crystal; space group; functional; V/N [A^3/atom]; expt.
AlB2-type zirconium diboride; -; PET-MAD-S 1.6 (machine-learned potential); 10.3; volume 10.18 Å³/atom (diffraction)
Ag₂InAlSe₄; I4̄; MACE-MPA-0 (machine-learned potential); 27.2; -
Al₄P₂AsSb; Pmm2; PET-OMat-S (machine-learned potential); 23.6; -
BiSbTe3; R3m; LDA; 32.4; -
Sr₂CoNiO₅; P4/mmm; SevenNet-0 (machine-learned potential); 12.8; -
Ga2Al2SbAs3; R3m; PET-MAD-S 1.6 (machine-learned potential); 24.3; -
CdIn₂Se₄ (cadmium indium selenide); Aem2; PET-MAD-S 1.6+D3(BJ) (machine-learned potential); 28.6; -
Cs₂Pd₂PtS₄; Fmmm; PET-MAD-S 1.6 (machine-learned potential); 27.2; -
Cs2LiGaCl6; P4/mmm; PET-OMat-S (machine-learned potential); 28.6; -
PdTa₂S₄Se₂; C2/m; PBE+D3(BJ); 19.5; -
ZnGePAs; R3m; GGA-PBEsol; 21.2; -
YRe₂SiC; Cmcm; PET-OMat-S (machine-learned potential); 15.7; -
ZrHfGe₂Si₂; C2; GGA-PBEsol; 16.7; -
wurtzite germanium carbide; P6₃mc; GGA-PBEsol; 12.0; -
Sb₃Al₂GaP₂As₄; Cm; GGA-PBEsol; 23.6; -
SnGeSi2O8; P-1; GGA-PBE; 9.5; -